Calculations on Sb$_2$OS$_2$ (P4/nmm, no. 129) with MACE-MPA-0+D3(BJ) (machine-learned potential) yield a V/N of 19.8 Å³ per atom. As measured, Sb2OS2 (P-1) has a volume of 21.36 Å³/atom (diffraction).
With r²SCAN, we obtain for NiPdLa$_4$ (P4/mcc, no. 124) (remark: doubtful: it includes the strain energy of another functional's geometry) a formation energy of -0.32 eV per atom.
With HSE06, we obtain for neutral interstitial thallium (Tl_i) in F6ThTl2 (#189) (27-atom cell) a computed E$_{gap}$ (HOMO-LUMO) of 0.000 eV.
With vdW-DF-C09, we obtain for a sheet of Nb$_2$CSe$_2$ (P$\bar{3}$m1, no. 164) (layer count 1) a work function φ of 5.31 eV.
Calculations on CuSc$_4$Mg$_3$ (P4/mmm, no. 123) with r²SCAN yield a V/N of 21.8 Å³ per atom.
Calculations on the point defect Va$_{\mathrm{La}}$[0] in Cu$_4$AuLa (F$\bar{4}$3m, no. 216) (24-site supercell, all Δμ = 0 relative to the elemental phases) with PBEsol (remark: doubtful) yield a formation energy E$_f$ of 3.66 eV.
Calculations on the (11-20) surface of Cd2HgSSe2 (P3m1) (10.6 Å film) with r²SCAN yield a valence band maximum below the vacuum level of 5.84 eV.
Calculations on a (101) film of Ga$_3$Zr$_5$ (about 7 Å thick, with aluminum in place of the outermost gallium) with HSE12s yield a N(E) within ~0.2 eV of E$_F$ of 0.924 states/eV per atom.